Computed values

With HSE06+D3(BJ), we obtain for monoclinic AlClS [P21/m] a calculated minimum direct band gap of 4.948 eV.
With DFT-PBEsol, we obtain for orthorhombic Al2CoFe2Ga2 [Fmmm] a calculated band gap of 0.0 eV.
Calculations on NbMnPd6 [P4/mmm] (at 10 GPa) with HSE12 yield a polycrystalline shear wave velocity of 3.009 km s⁻¹ and an elastic Debye temperature θD of 411.5 K.
With DFT-PBEsol, we obtain for ZrTi2Pt3Si3 [P3m1] (+1% biaxial strain in the (0001) plane) an effective mass of electrons of 0.48 m_0.
Calculations on monoclinic F2H4MnO2 [C2/m] with r2SCAN+rVV10 yield a lowest photon energy hν with α ≥ 10 μm⁻¹ of 7.020 eV, a spectral reflectance at 589 nm of 4.264 %, a RI at 589 nm of 1.520, an extinction coefficient at 589 nm of 0.000, a RI at 193 nm of 1.698 and an extinction coefficient at 193 nm of 0.080.
Calculations on AlBN2 [P3m1] (-0.75% biaxial strain in the (0001) plane) with GW (G0W0 from PBE) yield a calculated minimum direct band gap of 6.728 eV.
Calculations on rhombohedral AlIn2NiO6 [R3] with AM05 yield a net magnetic moment μ of 0.1 μB per atom.
With B1WC, we obtain for rhombohedral S2Sn [R-3m] (+1.2% uniaxial deformation along [1-100]) a calculated minimum direct band gap of 2.360 eV. Experimentally, unstrained S2Sn (CdI2 type (C6), P-3m1) has a smallest direct gap of 2.88 eV (direct transition, optical absorption).
With optB88-vdW, we obtain for monoclinic C2Pd2Pt [C2] a DOS near EF (about ±0.2 eV) of 0.455 states/eV per atom.
Calculations on L12 Co3Ti (+1.6% uniaxial deformation along [111]) with DFT-PBEsol (remark: doubtful) yield a net magnetic moment μ of 0.7 μB per atom.
With PET-MAD-S 1.6 (machine-learned potential), we obtain for MoTiCSi [R3m] a C44 of 115.6 GPa, a Poisson's ratio νH in the Hill approximation of 0.266, a polycrystalline longitudinal elastic wave velocity vl of 7.255 km s⁻¹, a polycrystalline shear wave velocity of 4.098 km s⁻¹ and an elastic Debye temperature θD of 579.3 K.
Calculations on triclinic C6H6In2Cl2Se4 [P-1] (at a pressure of 1 GPa) with HSE06+D3 yield a calculated band gap of 4.0 eV.
Calculations on monoclinic ordered CuBS1.5Se0.5 [Pc] (+3% [100] uniaxial strain, lateral dimensions fixed) with DFT-HSE06 yield a lowest photon energy hν with α ≥ 10 μm⁻¹ of 3.696 eV, a spectral reflectance at 589 nm of 23.28 %, a RI at 589 nm of 2.865, an extinction coefficient at 589 nm of 0.000, a RI at 193 nm of 2.085 and an extinction coefficient at 193 nm of 1.347.
With AM05, we obtain for orthorhombic CoHf3 [Cmcm] (remark: doubtful: it includes the strain energy of another functional's geometry) an enthalpy of formation of -0.2 eV/atom.
Calculations on tetragonal Hf2Mn [I4/mmm] with RPA@r2SCAN yield an enthalpy of formation of 0.0 eV/atom.
Calculations on trigonal Sc3Sn2Ta [P-3m1] with DFT-PBEsol yield a C33 of 152.5 GPa, a C44 of 42.64 GPa, a Poisson's ratio νH in the Hill approximation of 0.310, a polycrystalline longitudinal elastic wave velocity vl of 4.545 km s⁻¹, a polycrystalline shear wave velocity of 2.386 km s⁻¹ and an elastic Debye temperature θD of 290.2 K.
With SevenNet-l3i5 (machine-learned potential), we obtain for rhombohedral AgCu5Ni [R3m] (ε_biax = +1% in the (0001) plane) a strain energy per atom of 1.766 meV atom⁻¹ and a ⟨σ∥⟩ (tension positive) of 2.197 GPa.
With DFT-HSE06, we obtain for tetragonal Na3O4Ta [I-42m] a cell volume per atom of 16 Å³/atom.
Calculations on MnFeGe2 [P4/mmm] (on the lattice of MnFeSi2) with DFT-PBEsol yield a K0 of 359 GPa.
Calculations on BeMg3TeS3 [Amm2] with DFT-PBEsol yield a RI at 193 nm of 2.366, an extinction coefficient at 193 nm of 2.079 and a directionally averaged long-wavelength refractive index of 2.223.
With DFT-HSE06, we obtain for cubic Ir3Ti5 [Im-3m] a cell volume per atom of 15 Å³/atom.
With r2SCANh, we obtain for β-O [R-3m] a largest local spin magnetic moment μ_spin of 0.840 Bohr magnetons.
Calculations on orthorhombic AlB2Ni2 [Cmmm] with WC yield a DOS near EF (about ±0.2 eV) of 0.238 states/eV per atom.
Calculations on rhombohedral AsF3O4Sn3 [R3] with DFT-HSE06 yield a calculated band gap of 4.7 eV.
Calculations on monoclinic AuO5PZr [C2/c] (in the AgZrPO5 lattice) with DFT-HSE06 yield a calculated band gap of 3.5 eV.
Calculations on rhombohedral F6MoZn [R-3] with DFT-PBEsol yield an enthalpy of formation of -2.4 eV/atom.
Calculations on UPSe [P4/nmm] (+2.4% uniaxial strain along [001], other dimensions held) with DFT-HSE06 yield a net magnetic moment μ of 0.9 μB per atom. As measured, unstrained UPSe (I4/mmm) has a saturation moment per atom of 0.3433 μB (5 K, spontaneous moment from easy-axis magnetisation).
With DFT-r2SCAN, we obtain for cubic Cs2F6LiRh [Fm-3m] an effective mass of electrons of 2.86 m_0.
With DFT-HSE06, we obtain for VTi2Si3C6 [P3m1] (at 2 GPa) a calculated band gap of 0.0 eV.
With rev-vdW-DF2, we obtain for orthorhombic C2HgN2O2 [Cmce] (at a pressure of 1.5 GPa) a calculated minimum direct band gap of 3.479 eV. In experiments on C2HgN2O2 (Cmce) at ambient pressure, the optical gap is 4.4 eV (optical measurement).
Calculations on Nb [Im-3m] with vdW-DF-C09 yield a DOS near EF (about ±0.2 eV) of 1.541 states/eV per atom and an average electron speed at the Fermi level of 5.588 10⁵ m/s.
Calculations on orthorhombic MoTi2Zn2Zr [Cmmm] with MACE-MPA-0 (machine-learned potential) yield a cell volume per atom of 17 Å³/atom.